First-principles data

Crystal, Symmetry, System, Functional, Remark, Result, experiment
LaCeCu2Si2, P-6m2, 2 + 2 superlattice, MACE-MPA-0 (machine-learned potential), -, "polycrystalline shear modulus in the Voigt-Reuss-Hill approximation 35.35 GPa; polycrystalline Young's modulus (Hill) 90.56 GPa; Hill-averaged Poisson ratio 0.281; longitudinal wave velocity of the polycrystalline aggregate 4.337 km s⁻¹; speed of sound (shear waves, polycrystal) 2.394 km s⁻¹; Θ_D (elastic) 289.1 K", -
Ga2Se2Te, I41md, -, DFT (PBEsol), -, mean atomic volume 28 A^3/atom, volume = 28.26 Å³/atom (diffraction)
FeCo2Ni2Pt, Amm2, 1 + 1 superlattice, EAM (force field), -, mean atomic volume 11 A^3/atom, -
hcp Au, -, -, DFT (PBEsol), -, mean atomic volume 17 A^3/atom, volume = 17.77 Å³/atom (diffraction)
LaCuAuGe2, I-4m2, -, HSE06 hybrid DFT, -, "near-Fermi-level density of states (DOS, window half-width ≈ 0.4 eV) 0.212 states/eV per atom", -
HfFeIr2Co2Ga2, P-4m2, -, optB86b-vdW, -, "near-Fermi-level density of states (DOS, window half-width ≈ 0.4 eV) 0.541 states/eV per atom; spin polarization around the Fermi energy -37.01 %; largest local spin magnetic moment μ_spin 2.644 μ_B", -
TaMoIr4Co2, Pm, 1 + 1 superlattice, PET-OMat-S (machine-learned potential), -, mean atomic volume 14 A^3/atom, -
Cu3Au-type TiPt3, -, -, DFT-LDA, doubtful: it includes the strain energy of another functional's geometry, heat of formation -0.9 eV/atom, -
Cd2Hg2SeTe3, P3m1, 2 + 2 superlattice, MN12-SX, -, calculated bandgap energy 0.4 eV, -
MnCoSi, Pnma, -, PBEsol+DMFT, -, largest screened d-shell local moment in the paramagnetic phase 2.524 μ_B; instantaneous d-shell moment (maximum over sites) 2.947 μ_B, -
Eu4Bi2O, I4/mmm, -, DFT (PBEsol), -, mean atomic volume 28 A^3/atom, -
Mg2Ag2AsP, P4mm, 3 + 3 superlattice, PET-OMAD-S (machine-learned potential), -, heat of formation -0.3 eV/atom, -
Y2AlSn2, Immm, -, DFT (PBEsol), -, mean atomic volume 25 A^3/atom, -
ZrNb2N, P4/nmm, -, r2SCAN+SOC, doubtful: it includes the strain energy of another functional's geometry, heat of formation -0.9 eV/atom, -
rutile GeO2, P42/mnm, -, DFT (PBEsol), doubtful: two programs disagree under PBEsol, single-crystal elastic constant C12 172.2 GPa; Hill-averaged Poisson ratio 0.258; longitudinal wave velocity of the polycrystalline aggregate 8.153 km s⁻¹, "C12 = 188.2 GPa (single crystal, ultrasonics), Poisson's ratio = 0.26 (tetragonal), longitudinal speed of sound = 8.56 km/s (rutile, 293 K, Hill average of single-crystal elastic constants, ultrasonic pulse)"
Mn6CoNi, P-6m2, 2 + 2 superlattice, MEAM (force field), -, mean atomic volume 12 A^3/atom, -
Zr2SnPt, Amm2, 3 + 3 superlattice, HSE06 hybrid DFT, -, calculated bandgap energy 0.0 eV, -
RbTlF2, Pmma, 4 + 4 superlattice, HSE06 hybrid DFT, -, calculated bandgap energy 2.7 eV, -
MgZnC, R-3m, 2 + 2 superlattice, DFT (PBEsol), -, density 4.614 g/cm^3; average nearest-neighbour interatomic distance 2.265 Å; cell length a 3.714 Å; lattice parameter c 18.38 Å; average bond length from Mg to its 4 closest atoms 2.282 Å; average bond length from Zn to its 4 closest atoms 2.282 Å, -
PbZnSe2, -, "2D sheet, two layers, parallel, Se over Se", DFT-LDA, -, calculated bandgap energy 0.0 eV, -
ZnCdAs4, F222, 1 + 1 superlattice, optB88-vdW, -, mean atomic volume 25 A^3/atom, -
CdHgTe2, P3m1, 1 + 1 superlattice, HSE12, -, mean atomic volume 35 A^3/atom, -
BaSrS6, C2, 1 + 1 superlattice, DFT (PBEsol), -, mean atomic volume 26 A^3/atom, -
Ta3Nb3Pt2, R-3, 2 + 2 superlattice, PET-MAD-S 1.6 (machine-learned potential), -, heat of formation -0.4 eV/atom, -